{"formula": "B1-MoN", "xc": "PET-OMAD-S (machine-learned potential)", "relative energy vs. the P63mc polymorph [meV per atom]": 402.8}
{"formula": "InGa3N4", "sg": "No. 8", "case": "-1% (100) biaxial strain", "xc": "DFT (LDA)", "reciprocal of the direction-averaged inverse hole effective mass [m_0]": 0.293}
{"formula": "Ti8C5", "sg": "No. 166", "case": "+0.5% (0001) biaxial strain", "xc": "DFT-PBEsol", "density of states N(E) averaged over approximately EF ± 0.4 eV [states/eV per atom]": 0.490, "strain energy [meV per atom]": 0.804, "average of the two in-plane principal stresses (tension taken as positive) [GPa]": 2.111}
{"formula": "AuAgIn2Sn6", "sg": "No. 5", "xc": "PET-OMat-S (machine-learned potential)", "remark": "without LO-TO splitting", "top zone-centre optical mode [cm-1]": 139}
{"formula": "ScTaO4", "sg": "C2/c", "xc": "r2SCAN+D3(BJ)", "V/N [Å³ per atom]": 10.9}
{"formula": "TiO2", "sg": "No. 154", "case": "+0.75% (0001) biaxial strain", "xc": "PET-OMat-S+D3(BJ) (machine-learned potential)", "V/N [Å³ per atom]": 17.6, "experimental value": "unstrained TiO2 (P42/mnm): volume = 10.39 Å³/atom (diffraction)"}
{"formula": "CdBrI", "sg": "P-4m2", "xc": "PET-OMAD-S+D3(BJ) (machine-learned potential)", "B0 [GPa]": 19}
{"formula": "MgBr2", "sg": "R-3m", "case": "on the lattice of MgCl2", "xc": "HSE06@PBE", "computed band gap [eV]": 5.95, "experimental value": "unstrained MgBr2 (P-3m1): band gap = 8.2 eV"}
{"formula": "SrHfBi2Sb4", "sg": "No. 123", "case": "+3% (001) biaxial strain, out-of-plane dimension fixed", "xc": "DFT-PBEsol", "strain energy [meV per atom]": 16.00, "average of the two in-plane principal stresses (tension taken as positive) [GPa]": 3.047}
{"formula": "IrCu2Al3", "sg": "Fmm2", "case": "on the lattice of CoCu2Al3", "xc": "DFT-PBE", "density of states N(E) averaged over approximately EF ± 0.2 eV [states/eV per atom]": 0.347}
{"formula": "Ba2ZrNbO6", "sg": "Fm-3m", "xc": "DFT-PBEsol", "lowest zone-center optical phonon frequency (negative if imaginary) [cm-1]": 115.7}
{"formula": "Fe2Pt3Co3", "sg": "No. 99", "case": "+0.8% (001) biaxial strain", "xc": "DFT-PBEsol", "cell parameter a [Å]": 3.766, "unit cell dimension c [Å]": 7.111, "density ρ [g/cm^3]": 14.39, "mean nearest-neighbour distance [Å]": 2.512, "distance from platinum to the closest atom in its first coordination shell [Å]": 2.546, "longest Pt bond length in the first coordination shell [Å]": 2.784}
{"formula": "GeSSe", "sg": "No. 156", "xc": "PET-MAD-S 1.6+D3(BJ) (machine-learned potential)", "remark": "without LO-TO splitting", "top zone-centre optical mode [cm-1]": 378}
{"formula": "ScAlO3", "sg": "R32", "xc": "revTPSS", "remark": "doubtful", "reciprocal of the direction-averaged inverse hole effective mass [m_0]": 1.711}
{"formula": "MgCd7O8", "sg": "No. 160", "xc": "SevenNet-l3i5+D3(BJ) (machine-learned potential)", "ΔHf [eV per atom]": -1.19}
{"formula": "PdIr3GeSi", "sg": "No. 51", "xc": "DFT-r2SCAN", "density of states N(E) averaged over approximately EF ± 0.4 eV [states/eV per atom]": 0.527}